formula  space group  system  method  remark  result  expt.
YLuSc2O6  P-3m1  -  HLE16  doubtful  harmonic average of the effective mass of holes over crystal directions 1.046 m0  -
double perovskite strontium nickel tungstate  I4/m  -2% uniaxial strain along [001]  DFT-r2SCAN  -  harmonic average of the effective mass of holes over crystal directions 0.697 m0; max. atomic spin moment m_s 1.685 Bohr magnetons  unstrained Sr2NiWO6 (tetragonal B-site ordered double perovskite, I4/m): ordered moment 1.9 μB (for Ni, 1.5 K, neutron powder diffraction)
rhombohedral selenium  R-3  at 4.5 GPa  rev-vdW-DF2  -  harmonic average of the effective mass of holes over crystal directions 0.190 m0  Se (trigonal, P3121) at ambient pressure: hole mass 1.4 m_e (density-of-states)
Ba2SrZr3O9  Pm  on the lattice of Ba2SrTi3O9  SCAN  doubtful  harmonic average of the effective mass of holes over crystal directions 0.751 m0  -
Li7TaO6  R3  +1% biaxial strain in the (10-10) plane  DFT-PBEsol  -  harmonic average of the effective mass of holes over crystal directions 1.160 m0; total energy per atom referenced to zero strain 0.814 meV atom⁻¹; mean in-plane stress (negative in compression) 1.854 GPa  -
La2YAlO6  R-3  -  DFT-PBEsol  -  harmonic average of the effective mass of holes over crystal directions 1.397 m0  -
cesium silver bismuth bromide double perovskite  -  +2.4% biaxial strain in the (001) plane, other dimensions held  DFT-PBEsol  -  harmonic average of the effective mass of holes over crystal directions 0.351 m0; total energy per atom referenced to zero strain 6.717 meV atom⁻¹; mean in-plane stress (negative in compression) 1.213 GPa  -
CCl3F3Ge  C2/m  on the lattice of CCl3F3Si  rVV10  -  harmonic average of the effective mass of holes over crystal directions 2.639 m0  -
IrSbP  P21/c  -  DFT (LDA)  doubtful  harmonic average of the effective mass of holes over crystal directions 0.588 m0  -
CaZnCdSO6  R3  -  DFT-PBEsol  doubtful  harmonic average of the effective mass of holes over crystal directions 6.111 m0  -
NaSbV4O12  P-1  +3% biaxial strain in the (001) plane  vdW-DF-cx  doubtful  harmonic average of the effective mass of holes over crystal directions 4.870 m0  -
InAl5P5Sb  Cm  -  TASK  doubtful  harmonic average of the effective mass of holes over crystal directions 0.335 m0  -
ordered Ti0.5Zr0.5O2  C2/m  -  DFT-PBEsol  -  harmonic average of the effective mass of holes over crystal directions 2.510 m0; median of the optical transition energies 6.645 eV  -
ordered LiTaSe1.5S0.5  P3m1  -  TASK  -  harmonic average of the effective mass of holes over crystal directions 0.591 m0  -
stannite-type CuMn2InSe4  -  +0.5% uniaxial strain along [110]  DFT-r2SCAN  -  harmonic average of the effective mass of holes over crystal directions 0.740 m0; max. atomic spin moment m_s 4.356 Bohr magnetons; total energy per atom referenced to zero strain 0.101 meV atom⁻¹; applied uniaxial stress (σ > 0 for tension) 0.266 GPa  -
ordered AlP0.2Sb0.8  R3m  +0.5% biaxial strain in the (0001) plane  DFT-PBEsol  doubtful: the gap is so narrow that the bands may be inverted  harmonic average of the effective mass of holes over crystal directions 0.188 m0  -